Ba2Ag4Sn3P (P-4m2) by vdW-DF-cx → density of electronic states g(E) within roughly 0.2 eV on either side of the Fermi level 0.446 states/eV per atom
KScSSe (#160) by HSE06 → calculated bandgap 2.39 eV
cadmium magnesium oxide (Cd3MgO) (#221) by r2SCAN+rVV10 → formation energy per atom -0.15 eV atom⁻¹
potassium lithium thallium antimonide (KLiTlSb) (#160) by PBEsol+D3(BJ) → single-crystal elastic constant C44 12.94 GPa, polycrystalline Poisson's ratio ν (Hill average) 0.288, isotropic aggregate V_P 2.650 km s⁻¹, polycrystalline shear wave velocity 1.447 km s⁻¹, θ_D from elastic constants 156.2 K
Cd5Be2S6Se (#160) by r2SCAN → electron effective mass 0.21 m_e
intermetallic Mn7Ni (#47), (001) biaxial strain, ε = +4.5% by SevenNet-0 (machine-learned potential) → energy difference ΔE with respect to the unstrained lattice 11.00 meV atom⁻¹, average in-plane stress (tensile positive) 3.150 GPa
Al3SbO7 (#160) by PBEsol → atomic volume 11.3 Å³ per atom
cesium manganese bromide (Cs2MnBr4) (#139) by HSE06 (remark: not the ground state) → atomic volume 38.0 Å³ per atom; vs expt.: Cs2MnBr4 (Pnma): volume 38.27 Å³/atom (diffraction)
Sn4Ge4SeSTe6 (P-1) by r2SCAN → calculated bandgap 0.28 eV
CrZn3 (I4/mmm) by PBEsol+DMFT → calculated bandgap 0.00 eV
ThSi2-type YSi2 (#141) by LDA → density of electronic states g(E) within roughly 0.2 eV on either side of the Fermi level 0.436 states/eV per atom
intermetallic Y4PtAl3 (#25) by BEEF-vdW → atomic volume 24.1 Å³ per atom
NbIr2Al (Fm-3m) by HSE06 → density of electronic states g(E) within roughly 0.2 eV on either side of the Fermi level 0.939 states/eV per atom
Mo2Re2S7Se (#156) by HSE06+D3(BJ) → formation energy per atom -0.69 eV atom⁻¹
C6H8O5 (#13), at p = 1 GPa by rVV10 → atomic volume 7.9 Å³ per atom; vs expt.: C6H8O5 (P2/c) at ambient pressure: volume 8.54 Å³/atom (203 K, diffraction)
Bi2S2Se (#160) by r2SCAN+D3(BJ) → calculated bandgap 0.84 eV
AlAsS2 (#13) by PBEsol → density of electronic states g(E) within roughly 0.2 eV on either side of the Fermi level 0.159 states/eV per atom
yttrium indium oxide (Y6In2O) (#225) by r2SCAN → atomic volume 25.3 Å³ per atom
BaSrSbI (#160) by PBEsol+D3(BJ) → formation energy per atom -1.54 eV atom⁻¹
zirconium ruthenium germanide (Zr2RuGe2) (#127), -0.5% axial strain in the [110] direction by PBEsol → density of electronic states g(E) within roughly 0.2 eV on either side of the Fermi level 0.336 states/eV per atom, energy difference ΔE with respect to the unstrained lattice 0.352 meV atom⁻¹, uniaxial stress (tension positive) -1.356 GPa
NaIF6 (#166) by PBEsol → optical transition energy (median) 7.444 eV
intermetallic LiYbCd (#187) by PBEsol → formation energy per atom -0.21 eV atom⁻¹
InSeBr (P3m1) by HSE06+D3 → calculated bandgap 2.61 eV
C4H4As8 (#14), at p = 2 GPa by TM → calculated bandgap 0.00 eV
lanthanum aluminum fluoride (LaAlF6) (#225), +2% axial strain along [110] at fixed cross-section by AM05 → energy difference ΔE with respect to the unstrained lattice 2.746 meV atom⁻¹, uniaxial stress (tension positive) 2.364 GPa
tungsten molybdenum nitride (W5MoN6) (#156) by rVV10 → density of electronic states g(E) within roughly 0.4 eV on either side of the Fermi level 0.676 states/eV per atom
Mn3Pb3Se5Te (#156) by r2SCAN → net magnetic moment μ 1.25 Bohr magnetons per atom
Li5PSe (P4/mmm) by HSE06 → calculated bandgap 2.00 eV
VNi5 (C2/m) by HSE06 → calculated bandgap 0.00 eV
Cu5Co7 (P3m1), on the lattice of Rh5Co7 by LDA → net magnetic moment μ 0.93 Bohr magnetons per atom
MgCd3Se3Te (#156) by LDA (remark: doubtful: it includes the strain energy of another functional's geometry) → formation energy per atom -0.63 eV atom⁻¹
CaB2O4 (#87) by HSE06 → atomic volume 9.9 Å³ per atom; vs expt.: CaB2O4 (Pccn): volume 10.35 Å³/atom (diffraction)